Mg2NiAg (space group P4/mmm) was studied in PBEsol (remark: without LO-TO splitting), where its top zone-centre optical mode equals 285 cm^-1.

Ti4Ta4CrMo (space group P-1) ((001)-plane biaxial strain: -3.6%) was studied in PET-MAD-S 1.6 (machine-learned potential) (remark: without LO-TO splitting), where its top zone-centre optical mode equals 271 cm^-1.

MgNiO2 (space group I41/amd) (+2% (001) biaxial strain, out-of-plane dimension fixed) was studied in PBEsol (remark: not the ground state; without LO-TO splitting), where its top zone-centre optical mode equals 466 cm^-1.

Mo3AlCN (space group P-3m1) was studied in PBEsol (remark: without LO-TO splitting), where its top zone-centre optical mode equals 706 cm^-1.

TlCdBiCl6 (space group P312) was studied in r²SCAN (remark: without LO-TO splitting), where its top zone-centre optical mode equals 248 cm^-1.

Within PBEsol, RbTaO3 (space group Pm-3m) (cell parameters taken from KTaO3) (remark: without LO-TO splitting) is found to have a top zone-centre optical mode of 521 cm^-1.

AlLaNi2As2 (space group P-3m1) was studied in SevenNet-0 (machine-learned potential) (remark: without LO-TO splitting), where its top zone-centre optical mode equals 349 cm^-1.

fct FePt (+2% strain applied along the [100] axis) was studied in PBEsol (remark: without LO-TO splitting), where its top zone-centre optical mode equals 238 cm^-1.

Within HSE06, HgCd2S2Se (space group R3m) (cell parameters taken from HgMg2S2Se) (remark: without LO-TO splitting) is found to have a top zone-centre optical mode of 312 cm^-1.

Within LDA, Sn2SSe3 (space group C2) (remark: doubtful: it relaxed to a cell whose proportions differ from the given one's by over 8%; without LO-TO splitting) is found to have a top zone-centre optical mode of 317 cm^-1.

KTl2TaO4 (space group Cm) (-1.5% biaxial strain in the (001) plane) was studied in r²SCAN (remark: without LO-TO splitting), where its top zone-centre optical mode equals 851 cm^-1.

Within PBEsol, Mg2CdZnO4 (space group Cm) (remark: without LO-TO splitting) is found to have a top zone-centre optical mode of 557 cm^-1.

Within HSE06, CdSnCl6 (space group R-3) (remark: without LO-TO splitting) is found to have a top zone-centre optical mode of 316 cm^-1.

MgHgC4N4S4 (space group I-4) (cell parameters taken from CdHgC4N4S4) was studied in PBEsol (remark: without LO-TO splitting), where its top zone-centre optical mode equals 2155 cm^-1.

Nb3Pd2 (space group I4/mmm) ((001)-plane biaxial strain: +1.5%) was studied in PET-OMat-S (machine-learned potential) (remark: without LO-TO splitting), where its top zone-centre optical mode equals 216 cm^-1.

MgRh5 (space group P-62m) (+2% biaxial strain in the (0001) plane, other dimensions held) was studied in r²SCAN (remark: without LO-TO splitting), where its top zone-centre optical mode equals 289 cm^-1.

Within PBEsol, Ge6S2SeTe3 (space group C2/m) (remark: without LO-TO splitting) is found to have a top zone-centre optical mode of 174 cm^-1.

FeSi2 (space group P4/mmm) (-1% strain applied along the [001] axis) was studied in LDA (remark: without LO-TO splitting), where its top zone-centre optical mode equals 579 cm^-1.

Within PBEsol, Cs2LiAuF6 (space group I4/mmm) (remark: without LO-TO splitting) is found to have a top zone-centre optical mode of 583 cm^-1.

GaCl2I (space group P-1) (at 1 gigapascals) was studied in r2SCAN+D3(BJ) (remark: without LO-TO splitting), where its top zone-centre optical mode equals 420 cm^-1.

IrIn2 (space group Fm-3m) was studied in r²SCAN (remark: without LO-TO splitting), where its top zone-centre optical mode equals 149 cm^-1.

Within HISS, MgScZnGa (space group Pmmm) (remark: without LO-TO splitting) is found to have a top zone-centre optical mode of 289 cm^-1.

Within HSE06, MgZn2Al3 (space group Cmmm) (remark: without LO-TO splitting) is found to have a top zone-centre optical mode of 302 cm^-1.

Within MACE-MPA-0 (machine-learned potential), Lu2MnCo2 (space group Immm) (cell parameters taken from Y2MnCo2) (remark: without LO-TO splitting) is found to have a top zone-centre optical mode of 173 cm^-1.

Mg2CdZnTe4 (space group Pmm2) (applied [010]–[100] shear of +3.38%) was studied in r²SCAN (remark: without LO-TO splitting), where its top zone-centre optical mode equals 264 cm^-1.

Within r2SCAN+D3(BJ), HgF (space group I4/mmm) (at 8 gigapascals) (remark: without LO-TO splitting) is found to have a top zone-centre optical mode of 338 cm^-1.

InGaP2 (space group Cmmm) (at 1.5 gigapascals) was studied in r²SCAN (remark: without LO-TO splitting), where its top zone-centre optical mode equals 389 cm^-1. Measurements on InGaP2 (alloy, F-43m) at ambient pressure find a highest zone-centre phonon of 372 cm⁻¹ (infrared transmission).

Within PET-MAD-S 1.6 (machine-learned potential), Sc5In3N8 (space group R-3m) (remark: without LO-TO splitting) is found to have a top zone-centre optical mode of 674 cm^-1.

Within HSE06, CaCu2As2 (space group P-3m1) (remark: without LO-TO splitting) is found to have a top zone-centre optical mode of 213 cm^-1.

VRu2Si (space group Fm-3m) (at 7.5 GPa) was studied in SevenNet-0 (machine-learned potential) (remark: not the ground state; without LO-TO splitting), where its top zone-centre optical mode equals 259 cm^-1.

Sn2PbGeSe2Te2 (space group Pm) (-0.8% biaxial strain in the (001) plane) was studied in r2SCAN+rVV10 (remark: without LO-TO splitting), where its top zone-centre optical mode equals 195 cm^-1.

In3SbSe2 (space group Immm) (at 0.5 GPa) was studied in LDA (remark: without LO-TO splitting), where its top zone-centre optical mode equals 169 cm^-1.